Formula & Symmetry & System & Method & Remark & Calculated energy band gap [eV] & measured \\
\hline
Mg$_2$Ge$_2$Se$_3$Te$_3$ & #8 & (001) plane strained biaxially by +2%, remaining dimensions unchanged & r2SCAN+rVV10 & - & 0.00 & - \\
Fe$_7$Ni$_3$ & #12 & -1% axial strain in the [001] direction & BEEF-vdW & - & 0.00 & - \\
V$_2$Pt$_3$ & #63 & lattice fixed to that of V$_2$Ni$_3$ & r2SCAN meta-GGA & - & 0.00 & - \\
Fe$_3$CoAl$_4$ & #123 & pressurized to 8 GPa & PBEsol+DMFT & - & 0.00 & - \\
C$_5$H$_5$N$_3$O & #2 & pressurized to 8 GPa & HSE06+D3(BJ) & - & 3.08 & - \\
PdNi$_3$ & #12 & ferromagnetic & HSE06 hybrid DFT & - & 0.00 & - \\
Cd$_2$MgWO$_6$ & #14 & lattice fixed to that of Ca$_2$MgWO$_6$ & HSE06 hybrid DFT & - & 3.95 & - \\
SiSn & P-4m2 & - & MS2 & doubtful: the gap is so narrow that the bands may be crossed or inverted & 0.10 & - \\
HfPtS$_3$Te & #156 & - & MN15-L & - & 0.47 & - \\
Pb2SeTe & Pmn21 & - & r2SCAN+rVV10 & - & 0.73 & PbSe0.5Te0.5 (alloy, Fm-3m): band gap = 0.3 eV (300 K, optical gap) \\
Zn$_5$SeTe$_4$ & #82 & - & WC & - & 1.21 & - \\
Pt$_2$Au$_3$ & #166 & pressurized to 8 GPa & rMS-RPBEl & - & 0.00 & - \\
PdPtCu$_2$O$_4$ & #10 & -3% axial strain in the [001] direction & r2SCAN+rVV10 & - & 0.00 & - \\
Sr2Li2STeF2 & P4mm & - & HSE06 hybrid DFT & - & 3.16 & - \\
ZnSc2SnO6 & R3 & - & GW (G0W0@r2SCAN) & - & 5.01 & - \\
FeCo$_5$Li$_2$ & #139 & -2.4% axial strain in the [100] direction & GGA-PBEsol & - & 0.00 & - \\
Gd3Co2Zn & P4/mmm & - & PBEsol+DMFT & 4f levels left out & 0.00 & - \\
Zn$_2$Si$_2$AsP$_2$Sb & #1 & - & GGA-PBEsol & - & 0.73 & - \\
KAlTe$_2$ & #84 & (001) plane strained biaxially by +3%, remaining dimensions unchanged & GW (G0W0@r2SCAN) & - & 3.95 & - \\
NbMo$_5$N$_3$ & #156 & - & DFT-LDA & - & 0.00 & - \\
Mo$_4$CoPt$_2$Ni & #38 & - & DFT-LDA & - & 0.00 & - \\
Ge$_2$H$_8$N$_2$ & #14 & - & DFT-LDA & - & 2.90 & - \\
VMoB & Cmcm & - & r2SCAN meta-GGA & - & 0.00 & - \\
Pb$_5$STe$_4$ & #166 & under biaxial strain of +0.75% in the (11-20) plane & AK13 & - & 1.54 & - \\
CS$_2$ & #64 & under biaxial strain of -2.4% in the (001) plane & CAM-B3LYP & - & 7.07 & - \\
P$_4$Te$_3$S$_3$ & #8 & lattice fixed to that of As$_4$Te$_3$S$_3$ & rev-vdW-DF2 & doubtful: a control may not isolate what it is meant to, or may not be quite as described & 0.51 & - \\
SnPt2STe4Se & Cm & +4.5% shear strain between [001] and [010] & HSE06+D3(BJ) & - & 0.00 & - \\
C$_{40}$H$_{42}$ & #2 & pressurized to 1 GPa & rVV10 & - & 1.34 & C40H42 (P-1): optical gap = 2.47 eV (film, optical absorption onset) \\
Cs$_2$TeO$_2$F$_4$ & #139 & pressurized to 3 GPa & HSE06 hybrid DFT & - & 5.34 & - \\
ScGaO$_3$ & #31 & - & GW (G0W0@r2SCAN) & - & 5.33 & - \\
ε-InSe & #187 & +1.2% axial strain in the [11-20] direction & HSE06+D3 & - & 1.13 & unstrained InSe (P-6m2): band gap = 1.31 eV (4 K, near-band-edge photoluminescence peak) \\
WFeRu$_6$ & #123 & - & HSE06 hybrid DFT & not the ground state & 0.00 & - \\